First-principles data

With PET-OMat-S (machine-learned potential), we obtain for CuPt-ordered In0.5Al0.5P (#160) (at 3 GPa) a volume of 22.6 Å³/atom.
In experiments on TiSe2 (P-3m1), the volume is 21.80 Å³/atom (diffraction). Calculations on titanium diselenide (TiSe2) (#186) with r2SCAN+rVV10 yield a volume of 22.4 Å³/atom.